{"formula": "cubic SnOsTaLi", "sg": "F4̄3m", "xc": "DFT (PBEsol)", "lowest optical phonon at the zone centre (negative if imaginary) [cm⁻¹]": 153.2, "mean electronic relative permittivity": 21.55, "long-wavelength refractive index (mean over directions)": 4.642, "birefringence (extraordinary less ordinary index)": 0.000}
{"formula": "tetragonal Ag₅Cu₄", "sg": "I4/mmm", "xc": "DFT (PBEsol)", "computed band gap [eV]": 0.00}
{"formula": "tetragonal Pt₄Co", "sg": "I4/mmm", "case": "(001) biaxial strain, ε = -1.6%", "xc": "EAM (force field)", "energy relative to the unstrained cell [meV/atom]": 5.295, "mean in-plane stress, positive in tension [GPa]": -3.745}
{"formula": "triclinic C₅H₄N₂O₃Se₂", "sg": "P1̄", "xc": "GW (G0W0@r2SCAN)", "computed smallest direct gap [eV]": 4.504}
{"formula": "rhombohedral BiCsS₂", "sg": "R3m", "xc": "PET-MAD-S 1.6 (machine-learned potential)", "remark": "without LO-TO splitting", "highest zone-center phonon frequency [cm⁻¹]": 245}
{"formula": "As4Se5", "sg": "P21/m", "xc": "optPBE-vdW", "remark": "doubtful", "hole mass (harmonic mean over directions) [m_e]": 1.669}
{"formula": "Pb4CdSe5", "sg": "R-3m", "xc": "PET-MAD-S 1.6 (machine-learned potential)", "bulk modulus [GPa]": 51}
{"formula": "MoRuAl", "sg": "P-6m2", "xc": "HSE06 hybrid DFT", "formation energy [eV per atom]": -0.18}
{"formula": "orthorhombic CIN", "sg": "Pmmn", "lab value": "CIN (R3m): formation enthalpy = 39.71 kcal/mol (298 K)", "xc": "r2SCAN+D3(BJ)", "formation energy [eV per atom]": 0.43}
{"formula": "orthorhombic W₂Nb₄Si₃Ge", "sg": "Imma", "xc": "r2SCAN meta-GGA", "formation energy [eV per atom]": -0.46}
{"formula": "monoclinic CuGeO₃", "sg": "P2₁/c", "case": "(001) biaxial strain, ε = +1.5%", "xc": "PET-OMAD-S (machine-learned potential)", "energy relative to the unstrained cell [meV/atom]": 3.120, "mean in-plane stress, positive in tension [GPa]": 3.123}
{"formula": "zinc-blende GaSb", "sg": "F-43m", "case": "-1.6% biaxial strain in the (001) plane", "lab value": "unstrained GaSb (zinc blende, F-43m): highest zone-centre phonon = 225.6 cm⁻¹ (Raman scattering)", "xc": "r2SCAN meta-GGA", "remark": "without LO-TO splitting", "highest zone-center phonon frequency [cm⁻¹]": 231}
{"formula": "rhombohedral AlCo₇Nb₃Ti", "sg": "R3m", "xc": "r2SCAN meta-GGA", "density of states within about 0.4 eV of the Fermi level [states/eV per atom]": 1.180, "spin polarisation near the Fermi level [%]": -4.61, "largest spin moment on one atom [μB]": 1.602}
{"formula": "tetragonal Ag₂MgSiTe₄", "sg": "I4̄2m", "case": "uniaxial [110] strain of -1.5%", "xc": "PET-OMAD-S (machine-learned potential)", "volume [Å³ per atom]": 30.4}
{"formula": "trigonal Sn₃SSe₃Te₂", "sg": "P3m1", "case": "P3m1 atomic arrangement with 0% mixed pairs", "xc": "HSE06+D3(BJ)", "density of states within about 0.4 eV of the Fermi level [states/eV per atom]": 0.129}
{"formula": "monoclinic C₁₈H₁₀Cl₂N₂", "sg": "P2₁/c", "lab value": "volume = 10.05 Å³/atom (113 K, diffraction)", "xc": "r2SCAN+D3(BJ)", "volume [Å³ per atom]": 10.1}
{"formula": "K2BaSiSe4", "sg": "I-42m", "xc": "MACE-MPA-0 (machine-learned potential)", "volume [Å³ per atom]": 34.5}
{"formula": "rhombohedral RuLa₂SrO₆", "sg": "R3̄", "xc": "HSE06 hybrid DFT", "computed band gap [eV]": 2.18}
{"formula": "Pt2Si", "sg": "I4/mmm", "case": "+2.4% biaxial strain in the (100) plane", "xc": "SCAN+rVV10", "density of states within about 0.2 eV of the Fermi level [states/eV per atom]": 0.240, "mean Fermi velocity [10⁵ m/s]": 11.22, "energy relative to the unstrained cell [meV/atom]": 13.37, "mean in-plane stress, positive in tension [GPa]": 5.534}
{"formula": "rhombohedral ScNaSSe", "sg": "R3m", "xc": "r2SCAN meta-GGA", "mean electron effective mass [electron masses]": 0.68}
{"formula": "monoclinic Zn₄Cd₂S₂TeSe₃", "sg": "Cm", "case": "uniaxial [001] strain of +1%", "xc": "DFT (PBEsol)", "computed smallest direct gap [eV]": 0.696}
{"formula": "tetragonal Bi₂NiRuHf₂", "sg": "I4̄2d", "xc": "r2SCAN meta-GGA", "hole mass (harmonic mean over directions) [m_e]": 0.331, "shear modulus (Hill average) [GPa]": 61.90, "Young's modulus (Hill average) [GPa]": 160.5, "elastic constant C11 [GPa]": 223.8, "elastic constant C12 [GPa]": 85.07}
{"formula": "tetragonal PdTiSi₂", "sg": "P4/mmm", "case": "(001) biaxial strain, ε = -1%", "xc": "r2SCAN meta-GGA", "density of states within about 0.2 eV of the Fermi level [states/eV per atom]": 0.446, "mean Fermi velocity [10⁵ m/s]": 4.648, "energy relative to the unstrained cell [meV/atom]": 2.050, "mean in-plane stress, positive in tension [GPa]": -2.507}
{"formula": "Cr2NbWN4", "sg": "P3m1", "case": "+0.8% biaxial strain in the (0001) plane", "xc": "r2SCAN+rVV10", "computed band gap [eV]": 0.00}